Calculated properties

Task: estimate the DFT-PBE result for a Sn-on-Ga substitution (SnGa) in rhombohedral GaAlNP (space group R3m, rhombohedral) (substituted fraction x = 1/7).
Answer: lattice constant a 3.598 Å, lattice parameter c 17.53 Å, average of the 4 shortest interatomic distances from the doping site 2.344 Å and atomic volume change ΔΩ/Ω0 2.687 %

Q: What does DFT (r2SCAN) give for Sb substituting for W in TaWN2 (space group Pmm2) (12.5% Sb)?
A: The lattice constant a is 2.914 Å, the unit-cell edge length b is 2.925 Å, the lattice parameter c is 5.059 Å, the average of the 6 shortest interatomic distances from the doping site is 2.379 Å and the atomic volume change ΔΩ/Ω0 is 2.471 %.

Q: What does DFT-PBE give for a S-on-N substitution (SN) (4-fold site) in rhombohedral CdSiN2 (space group R3m, rhombohedral) (substituted fraction x = 1/14)?
A: The lattice constant a is 3.218 Å, the lattice parameter c is 17.59 Å, the average distance from the impurity site to its closest neighbour is 2.106 Å and the atomic volume change ΔΩ/Ω0 is 4.777 %.

Q: What does r2SCAN+D3(BJ) give for beta-BiI?
A: The lattice constant a is 14.92 Å, the unit-cell edge length b is 4.368 Å and the lattice parameter c is 10.69 Å.
When BiI (C2/m) is measured, a = 14.353, b = 4.423, c = 10.476 Å (beta, monoclinic base-centred, single crystal, 296 K, single-crystal X-ray diffraction, on the paper's own axes).

Task: estimate the DFT-PBEsol result for a C-on-N substitution (CN) in rock-salt TiN (space group Fm-3m, cubic) (substituted fraction x = 1/16).
Answer: lattice constant a 4.210 Å, average of the 6 shortest interatomic distances from the doping site 2.090 Å and atomic volume change ΔΩ/Ω0 0.405 %

Q: What does DFT-PBE give for tetragonal ScGa2AlN4 (space group P-42m, tetragonal)?
A: The lattice constant a is 4.625 Å, the lattice parameter c is 4.558 Å, the density is 4.554 g/cc, the average nearest-neighbor distance is 1.958 Å and the mean Sc–neighbor distance (4 nearest neighbors) is 2.072 Å.

Q: What does DFT-PBE give for monoclinic GeSiO4 (space group C2, monoclinic)?
A: The lattice constant a is 9.007 Å, the unit-cell edge length b is 5.108 Å and the lattice parameter c is 8.498 Å.

Q: What does DFT-PBE give for a S-on-Cl substitution (SCl) in rhombohedral AgCl (space group R-3m, rhombohedral) (doped with 12.5% sulfur and biaxially strained by -3% in the (111) plane)?
A: The lattice constant a is 3.845 Å, the lattice parameter c is 10.06 Å, the average of the 6 shortest interatomic distances from the doping site is 2.595 Å and the atomic volume change ΔΩ/Ω0 is -0.840 %.